Simulation summary

| Crystal | Space group | System | Method | Remark | Result | experiment |
|---|---|---|---|---|---|---|
| Ta4NbC5 | I4/mmm | at 2 GPa | GGA-PBE | - | electronic DOS in a window of about ±0.2 eV centered on the Fermi energy 0.322 states/eV per atom | - |
| ordered Ge0.125Si0.875 | P-43m, #215 | (001) plane strained biaxially by -2.25%, remaining dimensions unchanged | GGA-PBE | without LO-TO splitting | maximum zone-center phonon frequency (no LO-TO splitting) 521 cm^-1 | - |
| In3Se2S | Cm, #8 | - | PET-OMat-S+D3(BJ) (machine-learned potential) | - | ΔEf -0.52 eV/atom | - |
| antiperovskite Ca3PbO | Pm-3m | at 3 GPa | rSCAN | - | volume 21.7 Å³ per atom | Ca3PbO (Pm-3m) at ambient pressure: volume 22.77 Å³/atom (diffraction) |